RPBE gives the (1 1 0) facet of Co₂GaAl [P4/mmm] a N adsorption energy (RPBE) of -0.19 eV.
r²SCAN predicts that Ni₂In₃ [P-3m1] has a shear modulus of 55 GPa and a Young modulus of 142 GPa.
r²SCAN predicts that CuTaO₃ [C2/m] has an E_form of -2.28 eV atom⁻¹.
Experimentally, BaTiO3 (R3m) has a volume of 12.84 Å³/atom (diffraction). r²SCAN gives rhombohedral BaTiO₃ [R3m] a mean atomic volume of 13.0 Å3/atom.
GGA-PBEsol gives the (2 1 1) facet of HfAu₂ [I4/mmm] an electron work function of 4.66 eV.
r²SCAN gives HfCoAs [P4/nmm] a maximum magnetic moment on an individual atom of 0.69 μB, a μ0M of 0.00 T, a magnitude of the spin polarisation of the Fermi-level density of states of 0.00 % and an energy gain of the FM state over the most stable alternative spin configuration of -8 meV per magnetic atom.
r²SCAN+rVV10 predicts that TiGeTe₄ [Cmc2₁] has a ρ of 6.17 g cm⁻³, an E_hull (compound itself excluded from the hull) of 8 meV per atom and a cohesive energy per atom of 3.60 eV atom⁻¹.
HSE06 gives CuCrAs₂Se₆ [C2] a calculated E_gap of 1.05 eV.